AsSbTe3 in C2/m, monoclinic | r²SCAN+rVV10 | lowest E_f (antisite pair): 0.11 eV
Ga3O12Sc2Y3 in Ia-3d, cubic, gap: HSE06, wavelength: 589, thickness: 500 | r²SCAN with independent particles and HSE06's gap, at long wavelengths | index of refraction n(λ → ∞) at the independent-particle level: 1.90 | IPA birefringence Δn(0) in the static limit: 0.000; vs measured: refractive index 1.92 (garnet, at 1064 nm)
LaBN2 in P-1 | HSE06 | theoretical Eg: 3.21 eV
O48Rh16SW7 in Fmmm, orthorhombic | r²SCAN | total magnetic moment per atom: 0.00 μB per atom
Ge4Sc2Zr3 (100) in P4_12_12, tetragonal | r²SCAN | E_surf: 1.63 J/m²
C3Sb2Zr5 in R-3m, rhombohedral | r²SCAN | formation enthalpy: -0.93 eV per atom
MnAl3 in I4/mmm, (110) surface | r²SCAN | E_surf: 1.18 J/m²
kyawthuite (BiSbO4) in C2/c, no spin | r²SCAN | average volume per atom: 13.1 Å^3/atom; vs measured: BiSbO4 (C2/c): volume 12.86 Å³/atom (293 K, diffraction)